Simulation summary

BaCdAg2Zn (F222) was studied in HISS, where its bulk modulus B0 equals 38 GPa.

Within MS-PBEl, Mo2RuRh3Si2 (I4mm) (remark: doubtful: the cell and its end members may not have kept one structure) is found to have an enthalpy of mixing ΔH_mix from the P4/mmm end members MoRu₂Si and MoRh₂Si of -21.85 meV/atom.

CdHg₂BeTe₄ (No. 82) was studied in r²SCAN+D3(BJ)-ATM, where its CBM effective mass equals 0.08 mₑ.

ordered K₀.₅Na₀.₅CaClBr₂ (No. 38) was studied in r2SCAN meta-GGA, where its ε(0) equals 7.8.

Within r²SCAN+rVV10, Ag₂Bi₂O₂SSe (No. 99) is found to have a cell volume per atom of 18.1 Å³ per atom.

Within SOGGA, InSb is found to have a cell volume per atom of 34.3 Å³ per atom. Measurements on it find a volume of 34.12 Å³/atom (diffraction).

Within PET-MAD-S 1.6 (machine-learned potential), Zr₃Rh₂AuAl₃ (No. 189) is found to have a Hill-averaged shear modulus GH of 61.81 GPa, an aggregate Young's modulus Y (VRH) of 162.3 GPa, an elastic tensor component C11 of 232.8 GPa, an elastic tensor component C12 of 85.24 GPa, an elastic tensor component C13 of 126.6 GPa and an elastic tensor component C33 of 162.8 GPa.

Within rVV10, ordered TiS₁.₂₅Se₀.₇₅ (No. 6) (on the lattice of Zr4S5Se3) is found to have a min. optical phonon freq. at Γ (imag. as negative) of -66.68 cm-1.

Within HSE06+BSE, ZrGeO₄ (No. 12) is found to have a lowest direct exciton binding energy of 0.679 eV and a refractive index at λ = 589 nm from the Bethe–Salpeter equation of 2.028.

Ba₂CuO₂F (No. 166) was studied in r²SCAN+rVV10, where its formation energy from the elements equals -2.63 eV per atom.

Sr2ZnIn3 (Cm) was studied in r2SCAN meta-GGA, where its mass density equals 5.755 g/cm³, its average nearest-neighbor distance ⟨dNN⟩ equals 3.028 angstrom, its a-axis length equals 11.69 angstrom, its b-axis lattice constant equals 4.947 angstrom, its c-axis lattice parameter equals 8.070 angstrom and its interaxial angle β in the conventional cell equals 133.6 degrees.

NaLuO₂ (No. 194) (+2% uniaxial strain along [1-100]) was studied in r2SCAN meta-GGA, where its cell volume per atom equals 13.4 Å³ per atom.

Within HISS, alpha′-Ag3In (Pm-3m) (+3.38% shear strain between [001] and [110]) is found to have a DOS near EF (about ±0.2 eV) of 0.233 states/eV per atom, a Fermi-surface average of vF of 14.82 10⁵ m/s and a shear stress of 1.859 GPa.

Within LDA+SOC, Heusler ScCu₂In (No. 225) is found to have a DOS near EF (about ±0.2 eV) of 0.350 states/eV per atom and a Fermi-surface average of vF of 6.079 10⁵ m/s.

ordered Hg₀.₈Zn₀.₂S (No. 160) was studied in PET-MAD-S 1.6 (machine-learned potential), where its cell volume per atom equals 24.7 Å³ per atom.

Within BEEF-vdW, HfTi₂InB (No. 123) is found to have a min. optical phonon freq. at Γ (imag. as negative) of 106.2 cm-1.

Mg2HgZnTeS3 (Cm) was studied in r2SCAN meta-GGA, where its avg. distance from S to its 4 NNs equals 2.476 angstrom and its avg. distance from Te to its 4 NNs equals 2.716 angstrom.

Within DFT-LDA, Zr₃RuZn₂ (No. 123) is found to have a computed band-gap energy of 0.00 eV.

Within HSE12s, Hf₃CN₂ (No. 71) is found to have a computed band-gap energy of 0.00 eV.

Mg₂HgZn₃Te₆ (No. 156) (on the lattice of Cd2HgZn3Te6) was studied in GLLB-SC, where its computed band-gap energy equals 1.11 eV.

ZnCdSn2O6 (R3) was studied in PBEsol+U (remark: doubtful: it includes the strain energy of another functional's geometry), where its enthalpy of mixing ΔH_mix from the R3c end members ZnSnO₃ and CdSnO₃ equals 12.11 meV/atom.

Co₂AgAl (No. 69) was studied in DFT-LDA, where its computed band-gap energy equals 0.00 eV.

Within HSE06 hybrid DFT, RbLa₂TlSe₄ (No. 187) (on the lattice of RbY2TlSe4) is found to have a computed band-gap energy of 2.25 eV.

PbGe₉Si₂ (No. 156) was studied in PET-MAD-S 1.6 (machine-learned potential), where its formation energy from the elements equals 0.10 eV per atom.